CsKO4Os (I-4) / r2SCAN / volume: 26 Å³ per atom
Mg5S2Te4Zn (P3m1), -1.2% biaxial strain in the (0001) plane / PET-MAD-S 1.6 (machine-learned potential) / lowest optical phonon at the zone centre (negative if imaginary): 23.88 cm⁻¹
Ba2Cl2HgO2 (C2/m) / r2SCAN-L / volume: 25 Å³ per atom
ordered Mg0.5Cd0.25Zn0.25Se (P-4m2) / r2SCAN / electron effective mass: 0.17 electron masses
Ca2SrBr6 (P-62m) / PET-MAD-S 1.6 (machine-learned potential) / lowest optical phonon at the zone centre (negative if imaginary): -70.79 cm⁻¹
Al6Pt (C2/m) / PBEsol (remark: without LO-TO splitting) / highest zone-center phonon: 365 cm⁻¹
Sr2Ni2Ru2Si3Ge (C2), +1.5% biaxial strain in the (001) plane / r2SCAN-L / volume: 18 Å³ per atom
LaLu3Co4Si4 (I4mm) / HSE06 / formation energy: -0.6 eV per atom
EuMnSbF (Pmmn), at 3 GPa / PBEsol / volume: 19 Å³ per atom; vs experiment: EuMnSbF (P4/nmm) at ambient pressure: volume 21.93 Å³/atom (293 K, diffraction)
CdMnS2 (Pmm2) / HSE06 (remark: not the ground state) / largest spin moment on one atom: 4.536 μB
In4AlAs5 (R3m) / MACE-MPA-0 (machine-learned potential) / bulk modulus: 55 GPa
ordered CsAcSe0.5S1.5 (Pm), +0.8% uniaxial strain along [100] / PBEsol / calculated band gap: 2.4 eV